DFT results

PBEsol run on RbKAu2 (space group Fm-3m), at 3 GPa (remark: without LO-TO splitting) finished: highest zone-center phonon frequency = 133 cm⁻¹
PET-OMAD-S (machine-learned potential) run on ZnGeN2 (space group R3m), +1.6% biaxial strain in the (0001) plane, other dimensions held (remark: without LO-TO splitting) finished: highest zone-center phonon frequency = 742 cm⁻¹ [experiment: unstrained ZnGeN2 (Pna21): highest zone-centre phonon = 785.9 cm⁻¹ (single crystal, polarized micro-Raman)]
PBEsol run on rock-salt LaP (space group Fm-3m), -1.2% biaxial strain in the (001) plane (remark: without LO-TO splitting) finished: highest zone-center phonon frequency = 189 cm⁻¹
PW91 run on C, 2D sheet, -0.5% uniaxial strain in its plane, at right angles to a shortest lattice vector (remark: doubtful: the k-mesh, or the interpolation on it, may be too coarse; without LO-TO splitting) finished: highest zone-center phonon frequency = 1614 cm⁻¹
r2SCAN run on HfMoN2 (space group P-6m2), -4.5% biaxial strain in the (0001) plane (remark: without LO-TO splitting) finished: highest zone-center phonon frequency = 751 cm⁻¹
PET-OMat-S (machine-learned potential) run on K3Ag3Bi2 (space group P-6m2) (remark: without LO-TO splitting) finished: highest zone-center phonon frequency = 193 cm⁻¹
LDA run on tetragonal AlN2Sc (space group P4/mmm), +1.6% biaxial strain in the (110) plane, other dimensions held (remark: without LO-TO splitting) finished: highest zone-center phonon frequency = 617 cm⁻¹
PBE+D3 run on trigonal Al4S2SeTe (space group P3m1) (remark: without LO-TO splitting) finished: highest zone-center phonon frequency = 466 cm⁻¹
PET-OMat-S (machine-learned potential) run on monoclinic Ge4NiPdPt2 (space group Pm) (remark: without LO-TO splitting) finished: highest zone-center phonon frequency = 247 cm⁻¹
PBEsol run on trigonal MoO6PbSn (space group P312) (remark: without LO-TO splitting) finished: highest zone-center phonon frequency = 718 cm⁻¹
SevenNet-0 (machine-learned potential) run on rock-salt CNb, +1.6% biaxial strain in the (001) plane (remark: without LO-TO splitting) finished: highest zone-center phonon frequency = 417 cm⁻¹ [experiment: unstrained CNb (Fm-3m): zone-centre TO phonon = 17 THz (zone-centre optical mode, TO and LO not distinguished)]
GFN1-xTB (tight binding) run on TaWMo2Se8 (space group Pmm2) (remark: without LO-TO splitting) finished: highest zone-center phonon frequency = 292 cm⁻¹
SevenNet-0 (machine-learned potential) run on HfNb2CN2 (space group P3m1) (remark: without LO-TO splitting) finished: highest zone-center phonon frequency = 542 cm⁻¹
PET-OMAD-S (machine-learned potential) run on tetragonal Cu2NiZn (space group P4/mmm), -3% uniaxial strain along [001] (remark: without LO-TO splitting) finished: highest zone-center phonon frequency = 265 cm⁻¹
PBEsol run on S3Sb2, 2D sheet, +1% biaxial strain in its plane (remark: without LO-TO splitting) finished: highest zone-center phonon frequency = 283 cm⁻¹
AM05 run on orthorhombic GeSi (space group Pmma) (remark: without LO-TO splitting) finished: highest zone-center phonon frequency = 479 cm⁻¹ [experiment: Si0.5Ge0.5 (diamond-type random alloy, Fd-3m): highest zone-centre phonon = 490 cm⁻¹ (film, 300 K, Raman scattering)]
PBEsol run on Sn2GeSi (space group P-4m2), -1% biaxial strain in the (001) plane (remark: doubtful: the k-mesh, or the interpolation on it, may be too coarse; without LO-TO splitting) finished: highest zone-center phonon frequency = 331 cm⁻¹
MACE-MPA-0+D3(BJ) (machine-learned potential) run on InAl2Sb3 (space group P3m1), at 1.5 GPa (remark: without LO-TO splitting) finished: highest zone-center phonon frequency = 315 cm⁻¹
LDA run on Al5InSb6 (space group P31m), +1% biaxial strain in the (0001) plane (remark: without LO-TO splitting) finished: highest zone-center phonon frequency = 315 cm⁻¹
PBE run on Mg3Sn (space group Pm-3m) (remark: without LO-TO splitting) finished: highest zone-center phonon frequency = 232 cm⁻¹
PET-OMat-S (machine-learned potential) run on cubic Cl2F6VW (space group Fm-3m) (remark: without LO-TO splitting) finished: highest zone-center phonon frequency = 722 cm⁻¹
PBEsol run on cubic GaIn3P4 (space group P-43m), -1.2% uniaxial strain along [110] (remark: without LO-TO splitting) finished: highest zone-center phonon frequency = 331 cm⁻¹
SevenNet-l3i5 (machine-learned potential) run on In2SeTe, 2D sheet, +2% uniaxial strain in its plane, at right angles to a shortest lattice vector, other dimensions held (remark: without LO-TO splitting) finished: highest zone-center phonon frequency = 192 cm⁻¹
PET-OMat-S (machine-learned potential) run on RuRhNi (space group P3m1) (remark: without LO-TO splitting) finished: highest zone-center phonon frequency = 249 cm⁻¹